Calculated properties

crystal	symmetry	theory	result	observed
PrB$_{3}$O$_{6}$	C2/c, no. 15	Boltzmann equation in r2SCAN+rVV10	share of the lattice thermal conductivity that is tunnelling between modes at 300 K by the Boltzmann equation in r2SCAN 7.00 %; ratio of the best direction's lattice thermal conductivity to the worst's at 300 K by the Boltzmann equation in r2SCAN 2.86; lattice thermal conductivity in its worst direction at 300 K by the Boltzmann equation in r2SCAN 3.86 W/(m K); mean width of the phonons, as a share of their frequency, at 300 K by the Boltzmann equation in r2SCAN 1.50 %; mean lattice thermal conductivity in r2SCAN with dispersion forces at 300 K 6 W/(m K)	-
pyrite-type ZnSe$_{2}$	Pa$\bar{3}$, no. 205	Boltzmann equation in r2SCAN	share of the lattice thermal conductivity that is tunnelling between modes at 300 K by the Boltzmann equation in r2SCAN 21.00 %; ratio of the best direction's lattice thermal conductivity to the worst's at 300 K by the Boltzmann equation in r2SCAN 1.00; lattice thermal conductivity in its worst direction at 300 K by the Boltzmann equation in r2SCAN 1.43 W/(m K); mean width of the phonons, as a share of their frequency, at 300 K by the Boltzmann equation in r2SCAN 5.60 %; mean lattice thermal conductivity at 300 K by the Boltzmann equation in r2SCAN 1.43 W/(m K); mean lattice thermal conductivity in r2SCAN at 300 K in grains of 20 nm 0.9 W/(m K)	-
zinc-blende GeSi	F-43m	Boltzmann equation in r2SCAN+rVV10	share of the lattice thermal conductivity that is tunnelling between modes at 300 K by the Boltzmann equation in r2SCAN 0.23 %; ratio of the best direction's lattice thermal conductivity to the worst's at 300 K by the Boltzmann equation in r2SCAN 1.00; lattice thermal conductivity in its worst direction at 300 K by the Boltzmann equation in r2SCAN 136.73 W/(m K); mean width of the phonons, as a share of their frequency, at 300 K by the Boltzmann equation in r2SCAN 0.16 %; mean lattice thermal conductivity in r2SCAN with dispersion forces at 300 K 136.7 W/(m K)	-
Cu$_{2}$MgIn$_{2}$S$_{5}$	Cm, no. 8	Boltzmann equation in r2SCAN	share of the lattice thermal conductivity that is tunnelling between modes at 300 K by the Boltzmann equation in r2SCAN 2.57 %; ratio of the best direction's lattice thermal conductivity to the worst's at 300 K by the Boltzmann equation in r2SCAN 1.23; lattice thermal conductivity in its worst direction at 300 K by the Boltzmann equation in r2SCAN 5.17 W/(m K); mean width of the phonons, as a share of their frequency, at 300 K by the Boltzmann equation in r2SCAN 2.93 %; mean lattice thermal conductivity in r2SCAN at 300 K 5.6 W/(m K)	-
AgMgGaTe$_{3}$	Cm, no. 8	Boltzmann equation in r2SCAN	share of the lattice thermal conductivity that is tunnelling between modes at 300 K by the Boltzmann equation in r2SCAN 3.00 %; ratio of the best direction's lattice thermal conductivity to the worst's at 300 K by the Boltzmann equation in r2SCAN 1.43; lattice thermal conductivity in its worst direction at 300 K by the Boltzmann equation in r2SCAN 1.93 W/(m K); mean width of the phonons, as a share of their frequency, in r2SCAN at 300 K 2.4 %; mean lattice thermal conductivity in r2SCAN at 300 K 2.22 W/(m K)	-
Bi2Al4O9	Pbam	Boltzmann equation in r2SCAN	share of the lattice thermal conductivity that is tunnelling between modes at 300 K by the Boltzmann equation in r2SCAN 5.66 %; ratio of the best direction's lattice thermal conductivity to the worst's at 300 K by the Boltzmann equation in r2SCAN 1.23; lattice thermal conductivity in its worst direction at 300 K by the Boltzmann equation in r2SCAN 7.72 W/(m K); mean width of the phonons, as a share of their frequency, in r2SCAN at 300 K 1.2 %; mean lattice thermal conductivity at 300 K by the Boltzmann equation in r2SCAN 8.77 W/(m K)	-
Mg3Te2S	Cc	Boltzmann equation in r2SCAN+rVV10	share of the lattice thermal conductivity that is tunnelling between modes at 300 K by the Boltzmann equation in r2SCAN 1.34 %; ratio of the best direction's lattice thermal conductivity to the worst's at 300 K by the Boltzmann equation in r2SCAN 1.21; lattice thermal conductivity in its worst direction at 300 K by the Boltzmann equation in r2SCAN 6.35 W/(m K); mean width of the phonons, as a share of their frequency, at 300 K by the Boltzmann equation in r2SCAN 0.92 %; mean lattice thermal conductivity in r2SCAN with dispersion forces at 300 K 7.08 W/(m K)	-
BaMg$_{2}$Sb$_{2}$O$_{8}$	R$\bar{3}$, no. 148	Boltzmann equation in r2SCAN	share of the lattice thermal conductivity that is tunnelling between modes at 300 K by the Boltzmann equation in r2SCAN 37.35 %; ratio of the best direction's lattice thermal conductivity to the worst's at 300 K by the Boltzmann equation in r2SCAN 1.52; lattice thermal conductivity in its worst direction at 300 K by the Boltzmann equation in r2SCAN 0.93 W/(m K); mean width of the phonons, as a share of their frequency, at 300 K by the Boltzmann equation in r2SCAN 7.52 %; mean lattice thermal conductivity in r2SCAN at 300 K 1.25 W/(m K)	-
TiSi$_{2}$O$_{6}$	P4$_{2}$/mnm, no. 136	Boltzmann equation in r2SCAN	share of the lattice thermal conductivity that is tunnelling between modes at 300 K by the Boltzmann equation in r2SCAN 6.23 %; ratio of the best direction's lattice thermal conductivity to the worst's at 300 K by the Boltzmann equation in r2SCAN 1.20; lattice thermal conductivity in r2SCAN at 300 K in the worst direction 14.1 W/(m K); mean width of the phonons, as a share of their frequency, at 300 K by the Boltzmann equation in r2SCAN 1.72 %; mean lattice thermal conductivity at 300 K by the Boltzmann equation in r2SCAN 14.97 W/(m K)	-
Sr$_{3}$TaAs$_{3}$O	Pnma, no. 62	Boltzmann equation in r2SCAN+rVV10	share of the lattice thermal conductivity that is tunnelling between modes at 300 K by the Boltzmann equation in r2SCAN 4.44 %; ratio of the best direction's lattice thermal conductivity to the worst's at 300 K by the Boltzmann equation in r2SCAN 1.86; lattice thermal conductivity in its worst direction at 300 K by the Boltzmann equation in r2SCAN 2.31 W/(m K); mean width of the phonons, as a share of their frequency, at 300 K by the Boltzmann equation in r2SCAN 1.15 %; mean lattice thermal conductivity at 300 K by the Boltzmann equation in r2SCAN 3.51 W/(m K)	-
3C-GaP	-	Boltzmann equation in r2SCAN	share of the lattice thermal conductivity that is tunnelling between modes at 300 K by the Boltzmann equation in r2SCAN 0.40 %; ratio of the best direction's lattice thermal conductivity to the worst's at 300 K by the Boltzmann equation in r2SCAN 1.00; lattice thermal conductivity in its worst direction at 300 K by the Boltzmann equation in r2SCAN 102.30 W/(m K); mean width of the phonons, as a share of their frequency, at 300 K by the Boltzmann equation in r2SCAN 0.59 %; mean lattice thermal conductivity in r2SCAN at 300 K 102.3 W/(m K)	thermal conductivity 110 W/(m K) (300 K)
Lu2Mo4O15	P21/c	Boltzmann equation in r2SCAN	share of the lattice thermal conductivity that is tunnelling between modes at 300 K by the Boltzmann equation in r2SCAN 37.22 %; ratio of the lattice thermal conductivity in r2SCAN at 300 K in the best direction to that in the worst 1.37; lattice thermal conductivity in r2SCAN at 300 K in the worst direction 1.00 W/(m K); mean width of the phonons, as a share of their frequency, in r2SCAN at 300 K 4.3 %; mean lattice thermal conductivity at 300 K by the Boltzmann equation in r2SCAN 1.23 W/(m K)	-
alpha-SnWO$_{4}$	-	Boltzmann equation in r2SCAN	share of the lattice thermal conductivity that is tunnelling between modes at 300 K by the Boltzmann equation in r2SCAN 34.14 %; ratio of the best direction's lattice thermal conductivity to the worst's at 300 K by the Boltzmann equation in r2SCAN 1.19; lattice thermal conductivity in its worst direction at 300 K by the Boltzmann equation in r2SCAN 1.52 W/(m K); mean width of the phonons, as a share of their frequency, at 300 K by the Boltzmann equation in r2SCAN 6.88 %; mean lattice thermal conductivity at 300 K by the Boltzmann equation in r2SCAN 1.67 W/(m K)	-
Sr$_{3}$AsP$_{2}$	P$\bar{6}$2m, no. 189	Boltzmann equation in r2SCAN	share of the lattice thermal conductivity that is tunnelling between modes at 300 K by the Boltzmann equation in r2SCAN 4.57 %; ratio of the best direction's lattice thermal conductivity to the worst's at 300 K by the Boltzmann equation in r2SCAN 1.04; lattice thermal conductivity in its worst direction at 300 K by the Boltzmann equation in r2SCAN 3.65 W/(m K); mean width of the phonons, as a share of their frequency, at 300 K by the Boltzmann equation in r2SCAN 1.51 %; mean lattice thermal conductivity at 300 K by the Boltzmann equation in r2SCAN 3.70 W/(m K); mean lattice thermal conductivity in r2SCAN at 300 K in grains of 20 nm 1.56 W/(m K)	-
AgIn$_{2}$AsTe$_{2}$	I$\bar{4}$m2, no. 119	Boltzmann equation in r2SCAN	share of the lattice thermal conductivity that is tunnelling between modes at 300 K by the Boltzmann equation in r2SCAN 2.95 %; mean width of the phonons, as a share of their frequency, in r2SCAN at 300 K 3.2 %	-
Ca$_{3}$IrO$_{6}$	R$\bar{3}$, no. 148	Boltzmann equation in r2SCAN	share of the lattice thermal conductivity that is tunnelling between modes at 300 K by the Boltzmann equation in r2SCAN 5.00 %; mean width of the phonons, as a share of their frequency, in r2SCAN at 300 K 1.5 %	-
Cu$_{2}$CdGeTe$_{2}$Se$_{2}$	C2, no. 5	Boltzmann equation in r2SCAN+rVV10	share of the lattice thermal conductivity that is tunnelling between modes at 300 K by the Boltzmann equation in r2SCAN 2.32 %; ratio of the best direction's lattice thermal conductivity to the worst's at 300 K by the Boltzmann equation in r2SCAN 1.18; lattice thermal conductivity in its worst direction at 300 K by the Boltzmann equation in r2SCAN 3.37 W/(m K); mean width of the phonons, as a share of their frequency, at 300 K by the Boltzmann equation in r2SCAN 2.43 %; mean lattice thermal conductivity in r2SCAN with dispersion forces at 300 K 3.73 W/(m K)	-
BiMoO4	Cmcm	Boltzmann equation in r2SCAN	share of the lattice thermal conductivity that is tunnelling between modes at 300 K by the Boltzmann equation in r2SCAN 13.19 %; mean width of the phonons, as a share of their frequency, in r2SCAN at 300 K 3.3 %	-
ordered ZnTe$_{0.25}$Se$_{0.75}$	P$\bar{4}$3m, no. 215	Boltzmann equation in r2SCAN+rVV10	share of the lattice thermal conductivity that is tunnelling between modes at 300 K by the Boltzmann equation in r2SCAN 2.00 %; ratio of the best direction's lattice thermal conductivity to the worst's at 300 K by the Boltzmann equation in r2SCAN 1.00; lattice thermal conductivity in its worst direction at 300 K by the Boltzmann equation in r2SCAN 13.95 W/(m K); mean width of the phonons, as a share of their frequency, at 300 K by the Boltzmann equation in r2SCAN 1.10 %; mean lattice thermal conductivity at 300 K by the Boltzmann equation in r2SCAN 13.95 W/(m K); mean lattice thermal conductivity in r2SCAN with dispersion forces at 300 K in grains of 20 nm 3.18 W/(m K)	-
chalcopyrite-type ZnSiP$_{2}$	-	Boltzmann equation in r2SCAN	share of the lattice thermal conductivity that is tunnelling between modes at 300 K by the Boltzmann equation in r2SCAN 0.58 %; ratio of the best direction's lattice thermal conductivity to the worst's at 300 K by the Boltzmann equation in r2SCAN 1.01; lattice thermal conductivity in r2SCAN at 300 K in the worst direction 27.7 W/(m K); mean width of the phonons, as a share of their frequency, at 300 K by the Boltzmann equation in r2SCAN 0.62 %; mean lattice thermal conductivity at 300 K by the Boltzmann equation in r2SCAN 27.73 W/(m K)	-
Sr$_{6}$ScAl(BO$_{3}$)$_{6}$	R$\bar{3}$, no. 148	Boltzmann equation in r2SCAN	share of the lattice thermal conductivity that is tunnelling between modes at 300 K by the Boltzmann equation in r2SCAN 14.01 %; ratio of the best direction's lattice thermal conductivity to the worst's at 300 K by the Boltzmann equation in r2SCAN 1.32; lattice thermal conductivity in its worst direction at 300 K by the Boltzmann equation in r2SCAN 2.63 W/(m K); mean width of the phonons, as a share of their frequency, at 300 K by the Boltzmann equation in r2SCAN 1.99 %; mean lattice thermal conductivity in r2SCAN at 300 K 2.91 W/(m K)	-
KAsTeO$_{6}$	P312, no. 149	Boltzmann equation in r2SCAN	share of the lattice thermal conductivity that is tunnelling between modes at 300 K by the Boltzmann equation in r2SCAN 1.98 %; ratio of the best direction's lattice thermal conductivity to the worst's at 300 K by the Boltzmann equation in r2SCAN 7.36; lattice thermal conductivity in its worst direction at 300 K by the Boltzmann equation in r2SCAN 1.53 W/(m K); mean width of the phonons, as a share of their frequency, at 300 K by the Boltzmann equation in r2SCAN 1.25 %; mean lattice thermal conductivity in r2SCAN at 300 K 8.03 W/(m K)	-
lukkulaisvaaraite (Ag$_{2}$Pd$_{14}$Te$_{9}$)	-	Boltzmann equation in r2SCAN	share of the lattice thermal conductivity that is tunnelling between modes at 300 K by the Boltzmann equation in r2SCAN 33.36 %; mean width of the phonons, as a share of their frequency, at 300 K by the Boltzmann equation in r2SCAN 4.34 %	-
Ca$_{2}$PtO$_{4}$	Cmmm, no. 65	Boltzmann equation in r2SCAN	share of the lattice thermal conductivity that is tunnelling between modes at 300 K by the Boltzmann equation in r2SCAN 0.76 %; ratio of the best direction's lattice thermal conductivity to the worst's at 300 K by the Boltzmann equation in r2SCAN 3.33; lattice thermal conductivity in its worst direction at 300 K by the Boltzmann equation in r2SCAN 12.87 W/(m K); mean width of the phonons, as a share of their frequency, at 300 K by the Boltzmann equation in r2SCAN 1.03 %; mean lattice thermal conductivity at 300 K by the Boltzmann equation in r2SCAN 23.32 W/(m K); mean lattice thermal conductivity in r2SCAN at 300 K in grains of 20 nm 7.48 W/(m K)	-
Na2HgGeO4	I-4, tetragonal	Boltzmann equation in r2SCAN	share of the lattice thermal conductivity that is tunnelling between modes at 300 K by the Boltzmann equation in r2SCAN 15.93 %; ratio of the lattice thermal conductivity in r2SCAN at 300 K in the best direction to that in the worst 1.42; lattice thermal conductivity in r2SCAN at 300 K in the worst direction 1.27 W/(m K); mean width of the phonons, as a share of their frequency, in r2SCAN at 300 K 4.4 %; mean lattice thermal conductivity at 300 K by the Boltzmann equation in r2SCAN 1.63 W/(m K)	-
cubic antiperovskite Na$_{3}$OBr	-	Boltzmann equation in r2SCAN	share of the lattice thermal conductivity that is tunnelling between modes at 300 K by the Boltzmann equation in r2SCAN 11.41 %; ratio of the best direction's lattice thermal conductivity to the worst's at 300 K by the Boltzmann equation in r2SCAN 1.00; lattice thermal conductivity in its worst direction at 300 K by the Boltzmann equation in r2SCAN 2.09 W/(m K); mean width of the phonons, as a share of their frequency, at 300 K by the Boltzmann equation in r2SCAN 5.54 %; mean lattice thermal conductivity in r2SCAN at 300 K 2.09 W/(m K)	-
AcSb	Fm$\bar{3}$m, no. 225	Boltzmann equation in r2SCAN	share of the lattice thermal conductivity that is tunnelling between modes at 300 K by the Boltzmann equation in r2SCAN 0.00 %; ratio of the best direction's lattice thermal conductivity to the worst's at 300 K by the Boltzmann equation in r2SCAN 1.00; lattice thermal conductivity in its worst direction at 300 K by the Boltzmann equation in r2SCAN 11.63 W/(m K); mean width of the phonons, as a share of their frequency, at 300 K by the Boltzmann equation in r2SCAN 0.50 %; mean lattice thermal conductivity in r2SCAN at 300 K 11.63 W/(m K)	-
CaGa$_{10}$O$_{16}$	R3m, no. 160	Boltzmann equation in r2SCAN	share of the lattice thermal conductivity that is tunnelling between modes at 300 K by the Boltzmann equation in r2SCAN 18.08 %; ratio of the best direction's lattice thermal conductivity to the worst's at 300 K by the Boltzmann equation in r2SCAN 1.36; lattice thermal conductivity in its worst direction at 300 K by the Boltzmann equation in r2SCAN 3.91 W/(m K); mean width of the phonons, as a share of their frequency, at 300 K by the Boltzmann equation in r2SCAN 2.72 %; mean lattice thermal conductivity at 300 K by the Boltzmann equation in r2SCAN 4.38 W/(m K); mean lattice thermal conductivity in r2SCAN at 300 K in grains of 20 nm 2.07 W/(m K)	-
CsLiCdTe$_{2}$	I$\bar{4}$m2, no. 119	Boltzmann equation in r2SCAN+rVV10	share of the lattice thermal conductivity that is tunnelling between modes at 300 K by the Boltzmann equation in r2SCAN 3.00 %; ratio of the best direction's lattice thermal conductivity to the worst's at 300 K by the Boltzmann equation in r2SCAN 1.59; lattice thermal conductivity in its worst direction at 300 K by the Boltzmann equation in r2SCAN 0.94 W/(m K); mean width of the phonons, as a share of their frequency, at 300 K by the Boltzmann equation in r2SCAN 2.40 %; mean lattice thermal conductivity in r2SCAN with dispersion forces at 300 K 1.31 W/(m K)	-
Ba$_{3}$MgTa$_{2}$O$_{9}$	P$\bar{3}$m1, no. 164	Boltzmann equation in r2SCAN	share of the lattice thermal conductivity that is tunnelling between modes at 300 K by the Boltzmann equation in r2SCAN 7.00 %; ratio of the best direction's lattice thermal conductivity to the worst's at 300 K by the Boltzmann equation in r2SCAN 1.15; lattice thermal conductivity in its worst direction at 300 K by the Boltzmann equation in r2SCAN 5.55 W/(m K); mean width of the phonons, as a share of their frequency, at 300 K by the Boltzmann equation in r2SCAN 1.60 %; mean lattice thermal conductivity in r2SCAN at 300 K 6.12 W/(m K)	-
ScAlCO	P6$_{3}$mc, no. 186	Boltzmann equation in r2SCAN	share of the lattice thermal conductivity that is tunnelling between modes at 300 K by the Boltzmann equation in r2SCAN 0.59 %; ratio of the best direction's lattice thermal conductivity to the worst's at 300 K by the Boltzmann equation in r2SCAN 1.17; lattice thermal conductivity in its worst direction at 300 K by the Boltzmann equation in r2SCAN 23.79 W/(m K); mean width of the phonons, as a share of their frequency, in r2SCAN at 300 K 0.9 %; mean lattice thermal conductivity in r2SCAN at 300 K 26.4 W/(m K)	-
LiNb$_{3}$O$_{8}$	P2$_{1}$/c, no. 14	Boltzmann equation in r2SCAN	share of the lattice thermal conductivity that is tunnelling between modes at 300 K by the Boltzmann equation in r2SCAN 25.37 %; ratio of the lattice thermal conductivity in r2SCAN at 300 K in the best direction to that in the worst 1.59; lattice thermal conductivity in r2SCAN at 300 K in the worst direction 2.15 W/(m K); mean width of the phonons, as a share of their frequency, in r2SCAN at 300 K 3.5 %; mean lattice thermal conductivity at 300 K by the Boltzmann equation in r2SCAN 2.70 W/(m K)	-